TaNbSi2C4 (space group P3m1), P3m1 order with 30% unlike pairs by LDA -> DOS near EF (about ±0.4 eV) 0.348 states/eV per atom
silver chromium diselenide (AgCrSe2) (space group R3m), spins ferromagnetic by LDA -> max. atomic spin moment ms 3.097 Bohr magnetons [observed: AgCrSe2 (hexagonal delafossite-type, polar R3m): ordered moment 2.53 μB (for Cr, 1.5 K, neutron powder diffraction)]
NaLaZr2O6 (space group P4/mmm) by MACE-MPA-0+D3(BJ) (machine-learned potential) -> G_VRH 69.08 GPa, Young's modulus (Voigt–Reuss–Hill average) 182.7 GPa, elastic stiffness constant C11 305.8 GPa, elastic stiffness constant C12 83.51 GPa, elastic stiffness constant C13 108.9 GPa, elastic stiffness constant C33 335.1 GPa
MnMoH (space group P3m1) by GGA-PBEsol -> DOS near EF (about ±0.2 eV) 0.742 states/eV per atom, Fermi velocity averaged over the Fermi surface 2.862 10⁵ m/s
Pt3Au (space group Pm-3m) by LDA (remark: without LO-TO splitting) -> top zone-centre optical mode 193 cm^-1
RbLaF4 (space group R-3m), +1.6% biaxial strain in the (0001) plane by GGA-PBE -> calculated lowest direct bandgap 6.399 eV
LuFe6Ge3Si3 (space group P-6m2), no spin by GGA-PBE (remark: doubtful) -> DOS near EF (about ±0.4 eV) 1.254 states/eV per atom
Mn7Co (space group Pmmm) by GGA-PBE -> calculated density 8.145 g/cc, mean distance to the closest neighbouring atom 2.496 Å, lattice parameter along the a axis 2.548 Å, lattice parameter b 3.465 Å, c-axis length 10.24 Å, mean distance d_avg of the 12 nearest atoms from the Mn site 2.523 Å